DFT results

formula; symmetry; system; method; remark; result; lab value
ZnGeSe2; P4mm; -; DFT-LDA; -; "density of states N(E) averaged over approximately EF ± 0.2 eV 0.247 states/eV per atom; average Fermi velocity 5.588 10⁵ m/s"; -
NaH; Fm-3m, no. 225; -2.25% biaxial strain parallel to (001), zero out-of-plane strain; HSE06@PBE; -; theoretical band gap 4.93 eV; -
WMoO5; Amm2, no. 38; -; r²SCAN; -; theoretical band gap 0.00 eV; -
AlBN2; P3m1, no. 156; -3.6% (0001) biaxial strain; LAK; -; V/N 7.8 Å^3/atom; -
Cd2HgTe3; C222, no. 21; +3% (001) biaxial strain; Stillinger-Weber (force field); -; V/N 34.8 Å^3/atom; -
IrCo2Ni; Pmm2, no. 25; -; GGA-PBEsol; -; "density of states N(E) averaged over approximately EF ± 0.2 eV 1.033 states/eV per atom; average Fermi velocity 2.652 10⁵ m/s; spin polarisation near the Fermi level -33.53 %; maximum local spin moment 1.935 μ_B"; -
InGa3Al2N6; P3m1, no. 156; -1% (11-20) biaxial strain; GGA-PBEsol; -; perpendicular strain ε⊥ along the (11-20) normal 0.721 %; -
TaZrTiS6; -; two-dimensional (2D) nanosheet; GGA-PBE; -; E_vac − EF 5.42 eV; -
Ti4CN3; R-3m, no. 166; -; DFT-LDA; -; density of states N(E) averaged over approximately EF ± 0.2 eV 0.358 states/eV per atom; -
CdHgTe2; P-4m2, no. 115; -; GGA-PBEsol; -; "length of lattice vector a 4.607 angstrom; cell length c 6.490 angstrom; volumetric mass density 6.850 g cm⁻³; mean nearest-neighbour distance 2.815 angstrom; minimum distance from Te to its nearest neighbors 2.813 angstrom; longest center-to-vertex distance in the Te coordination polyhedron 2.822 angstrom"; -
TiRuIr2O8; Pmmm; +1% biaxial strain in the (001) plane; MACE-MPA-0 (machine-learned potential); -; "strain energy per atom 3.381 meV atom⁻¹; ⟨σ∥⟩ (tension positive) 4.821 GPa"; -
TaC; P3m1, no. 156; -; PET-OMAD-S (machine-learned potential); -; ΔEf -0.06 eV/atom; TaC (Fm-3m): formation enthalpy = -142.7 kJ/mol (298.15 K)
GaNbO4; Pmc21, no. 26; shear strain of +2.25% between the [100] and [010] directions; GGA-PBEsol; -; "mean nearest-neighbour distance 1.831 angstrom; minimum distance from O to its nearest neighbors 1.764 angstrom; longest center-to-vertex distance in the O coordination polyhedron 2.053 angstrom"; -
GaAlBN3; P-3m1, no. 164; -; HSE; -; theoretical direct band gap 2.680 eV; -
SrTiO3; Amm2, no. 38; 6 GPa; GW (G0W0@PBE); -; theoretical band gap 3.40 eV; SrTiO3 (Pm-3m) at ambient pressure: band gap = 3.2 eV (powder, photoelectrochemical photocurrent spectrum)
Ag2NiSn; Pm; -; MACE-MPA-0 (machine-learned potential); -; V/N 17.3 Å^3/atom; -
Ni2SbBr; P-6m2; -; GGA-PBEsol; -; "volumetric mass density 7.750 g cm⁻³; mean nearest-neighbour distance 2.567 angstrom; length of lattice vector a 3.863 angstrom; cell length c 5.289 angstrom; average distance from the Sb site to its 6 nearest neighbors 2.567 angstrom"; -
PtTe2; -; two-dimensional (2D) nanosheet; WC; -; theoretical direct band gap 1.026 eV; -
In3GaN3Sb; Pm, no. 6; -; vdW-DF-C09; -; V/N 19.2 Å^3/atom; -
Sb2AlP2As; P3m1, no. 156; -; GGA-PBEsol; doubtful: it relaxed to a cell whose proportions differ from the given one's by over 8%; V/N 27.6 Å^3/atom; -
SnGeSb4Te8; Cm; +1% uniaxial strain along [001]; GGA-PBE; -; "strain energy per atom 0.507 meV atom⁻¹; σ (uniaxial, tension positive) 0.452 GPa"; -
In2Al3P2As3; R3m; -; GFN1-xTB (tight binding); -; V/N 23.3 Å^3/atom; -
MgZnO2; P3m1; -; GW (G0W0@PBE); -; theoretical direct band gap 3.563 eV; MgZnO2 (alloy, P63mc): band gap = 4.5 eV (film)
Mg3SeTe2; I-4m2; -; MACE-MPA-0 (machine-learned potential); -; ΔEf -1.01 eV/atom; -
Bi2Se2Te; -; two-dimensional (2D) nanosheet; HSEsol; -; ionization potential 6.37 eV; -
La2Rh3Ni2B4; Fmmm, no. 69; -; GGA-PBE; -; V/N 13.8 Å^3/atom; -
GeSi2O6; C222, no. 21; fixed SnSi2O6 cell; vdW-DF-cx; -; me* 0.58 mₑ; -
YAlO3; R32, no. 155; +1.2% axial strain in the [1-100] direction; MACE-MPA-0 (machine-learned potential); -; V/N 11.8 Å^3/atom; unstrained YAlO3 (P63/mmc): volume = 12.34 Å³/atom (diffraction)
SnO2; P42/nmc, no. 137; -; HSE; -; theoretical band gap 2.44 eV; SnO2 (rutile, P42/mnm): band gap = 3.5 eV
SnCdSeTe; Pm, no. 6; -; rVV10; -; density of states N(E) averaged over approximately EF ± 0.2 eV 0.132 states/eV per atom; -
TaWMo; P3m1; -; r²SCAN+rVV10; -; theoretical band gap 0.00 eV; -
Ru2NbN3; P-3m1, no. 164; -; GGA-PBE; -; "volumetric mass density 9.256 g cm⁻³; mean nearest-neighbour distance 2.133 angstrom; length of lattice vector a 3.230 angstrom; cell length c 6.693 angstrom; average distance from the Ru site to its 6 nearest neighbors 2.158 angstrom"; -